Within r2SCAN, TiPN3 (space group Pc) is found to have a theoretical energy band gap of 2.52 eV.

Li2CdGeS4 (space group Pmn21) was studied in HSE06, where its theoretical energy band gap equals 3.46 eV. As measured, Li2CdGeS4 (Pmn21) has an optical gap of 3.1 eV (diffuse-reflectance spectroscopy).

BaNbO3F (space group Cmc21) was studied in HSE06, where its theoretical energy band gap equals 4.80 eV.

Cs2NiF6 (space group Fm-3m) was studied in HSE06, where its theoretical energy band gap equals 4.52 eV.

Within DD-r2SCANH with spin-orbit coupling, CsPb(CO3)F (space group P-6m2) is found to have a theoretical energy band gap of 5.45 eV. Experimentally, it has a band gap of 4.1 eV (experimental value quoted from Tran et al. 2014).

Within r2SCAN, Na2MgSiS4 (space group I-4) is found to have a theoretical energy band gap of 4.07 eV.

Li2LaIn (space group P63/mmc) was studied in r2SCAN, where its theoretical energy band gap equals 0.00 eV.

Within an optimally tuned hybrid with spin-orbit coupling, half-Heusler ScRhTe is found to have a theoretical energy band gap of 0.80 eV.

BeCN2 (space group I-4m2) was studied in HSE06, where its theoretical energy band gap equals 5.07 eV.

Within r2SCAN+rVV10, ZnIBr (space group P3m1) is found to have a theoretical energy band gap of 0.32 eV.

SrSbBr2F5 (space group P-1) was studied in HSE06, where its theoretical energy band gap equals 2.47 eV.

Within DD-r2SCANH, ScAlCO (space group P63mc) is found to have a theoretical energy band gap of 2.39 eV.

Cs2PbCl2F2 (space group I4/mmm) was studied in HSE06, where its theoretical energy band gap equals 4.36 eV.

Tl2BeSiTe4 (space group I-42m) was studied in HSE06, where its theoretical energy band gap equals 0.75 eV.

Within DD-r2SCANH with spin-orbit coupling, Cs2AlBS4 (space group Fddd) is found to have a theoretical energy band gap of 5.42 eV.

Within HSE06, NbSCl3 (space group P2/c) is found to have a theoretical energy band gap of 1.97 eV.

CICl3 (space group R3m) was studied in r2SCAN+D4, where its theoretical energy band gap equals 2.60 eV.

Within HSE06, LiAu2I3 (space group Fmmm) is found to have a theoretical energy band gap of 2.21 eV.

Within HSE06, PdZrCl6 (space group C2/m) is found to have a theoretical energy band gap of 2.62 eV.

HgSiF6 (space group R-3) was studied in r2SCAN, where its theoretical energy band gap equals 3.74 eV.

SrLu2Po4 (space group P2/m) was studied in HSE06, where its theoretical energy band gap equals 1.07 eV.

Within HSE06, NbOBr3 (space group C2) is found to have a theoretical energy band gap of 3.02 eV.

Zr5Ga3H (space group P63/mcm) was studied in r2SCAN, where its theoretical energy band gap equals 0.00 eV.

Within r2SCAN+rVV10, RhReAs2Te2 (space group P-1) is found to have a theoretical energy band gap of 0.17 eV.

Within r2SCAN, Nb5Si3B (space group P63/mcm) is found to have a theoretical energy band gap of 0.00 eV.

Within r2SCAN, Ti2TcB2 (space group P4/mbm) is found to have a theoretical energy band gap of 0.00 eV.

alpha-ZrNCl (space group Pmmn) was studied in HSE06, where its theoretical energy band gap equals 2.91 eV. Measurements on ZrNCl (R-3m) find a band gap of 2.5 eV.

Li2B2S5 (space group Cmcm) was studied in r2SCAN+rVV10, where its theoretical energy band gap equals 2.79 eV.

Within r2SCAN, LaRh6Be3Si (space group P-6m2) is found to have a theoretical energy band gap of 0.00 eV.

Within HSE06, KCaCl3 (space group Pm-3m) is found to have a theoretical energy band gap of 6.05 eV.

Sr2GaSbO6 (space group Fm-3m) was studied in HSE06, where its theoretical energy band gap equals 3.03 eV. In experiments on Sr2GaSbO6 (I4/m), the band gap is 3.52 eV (powder, 295 K, diffuse reflectance).

CsGaSe2-mC16 was studied in HSE06, where its theoretical energy band gap equals 3.54 eV.